compound  symmetry  experimental value  theory  result
tetragonal Cs2PdBr4  I4/mmm, No. 139  -  HSE06  computed band gap 2.86 eV
LaZnSn  P-6m2  -  r2SCAN  volume 26.4 Å³ per atom
trigonal MnZn2As2  P-3m1, No. 164  -  r2SCAN+rVV10  volume 18.4 Å³ per atom
hexagonal Hf3Ta2N4  P6_3/mmc, No. 194  -  r2SCAN  formation energy -1.56 eV per atom
LiTaOCl4  C2/c  -  r2SCAN+rVV10  volume 20.7 Å³ per atom
rhombohedral Gd2HfOs6  R-3m, No. 166  -  r2SCAN  shear modulus 62 GPa; Young's modulus 172 GPa
rhombohedral Th2Ru3Os3B2  R-3m, No. 166  -  r2SCAN  formation energy -0.39 eV per atom
tetragonal EuOs2Si2  I4/mmm, No. 139  -  r2SCAN  computed band gap 0.00 eV
rhombohedral Ba2Ni3Pd12Ag2  R-3m, No. 166  -  r2SCAN  largest atomic moment 1.10 μB; magnetisation 0.17 T; size of the spin polarisation at Fermi level 51 %; lead of parallel spins over the best other order 38 meV per magnetic atom
tetragonal SnF2  I4mm, No. 107  -  optB86b-vdW  computed band gap 3.30 eV
LuAsO4  I41/amd  -  PBE  computed least direct gap 3.67 eV
rhombohedral NaFe3(SO4)2(OH)6  R-3m, No. 166  volume = 9.86 Å³/atom (diffraction)  r2SCAN+rVV10  volume 9.6 Å³ per atom